{"compound": "wolframite-type zinc tungsten oxide", "method": "optB88-vdW", "G_iso [GPa]": 51.8, "tensile modulus (isotropic) [GPa]": 139, "aggregate Poisson's ratio": 0.344, "elastic stiffness constant C11 [GPa]": 220, "elastic stiffness constant C12 [GPa]": 104, "elastic stiffness constant C13 [GPa]": 115}
{"compound": "titanite-type CaSi2O5", "space_group": "C2/c, no. 15", "method": "DFT-PBE", "bulk elastic modulus [GPa]": 161, "lab value": "bulk modulus 178.2 GPa (single crystal, single-crystal X-ray diffraction to 5.9 GPa)"}